DFT results

[r2SCAN with the gap of HSE06, with independent particles] Ba3GaN3HF (P-1): film k at 193 nm = 1.05, n (film, λ = 193 nm) = 2.16
[DFT-HSE06] BeSiN2 (P-4m2): calculated minimum direct band gap = 4.92 eV, density = 3.29 g cm⁻³ [measured: BeSiN2 (wurtzite, P63mc): density = 3.24 g/cm³ (X-ray density)]
[G₀W₀@r2SCAN, before the exciton] ZnThF6 (R-3m): calculated G0W0 band gap without excitonic effects = 9.57 eV
[DFT-r2SCAN] Mg(BF4)2 (P-3m1): density = 2.57 g cm⁻³, energy above the lowest-energy combination of other phases = -42 meV atom⁻¹, E_coh = 5.21 eV atom⁻¹
[r2SCAN, for one domain at 0 K] KGaO2 (Pna21): abs(d_33) = 9.3 pC/N
[DFT-PBEsol] Pd2AgSi3Sb2P6 (I-42m), (110) facet: E_surf = 0.90 J/m²
[vdW-DF-cx] ScTaNb4S18 (Pm): formation enthalpy = -0.96 eV atom⁻¹
[DFT-r2SCAN] YHf2Cu2 (I4/mmm): volume per atom = 19.3 Å³/atom
[DFT-r2SCAN] Cs4Hg3ZnGa4Te12 (C2/c), temperature: 300: lattice thermal conductivity κ_L in the c direction at 300 K from the phonon BTE with the r2SCAN functional = 0.19 W/m·K
[Boltzmann transport at a constant relaxation time (r2SCAN's bands fitted to HSE06's, with spin-orbit coupling)] ZnGaAlSiN4 (I-4), temperature: 600, bands: hse06, doping: 21: (S²σ)_max for hole doping (CRTA, τ = 10 fs, T = 600 K) = 64.2 μW/(cm K²), peak thermoelectric power factor (PF) for holes along the most favourable axis at 600 K with a constant relaxation time of 10 fs = 68.7 μW/(cm K²), ratio of the maximum p-type power factor along the best axis to the worst-axis power factor at the same carrier concentration and 600 K = 1.2
[r2SCAN+D4] WTe2O7 (Pmn21): magnetic moment = 0.00 μ_B/atom
[DFT-r2SCAN] rhombohedral BaTiO3 (R3m): volume per atom = 13.0 Å³/atom [measured: volume = 12.84 Å³/atom (diffraction)]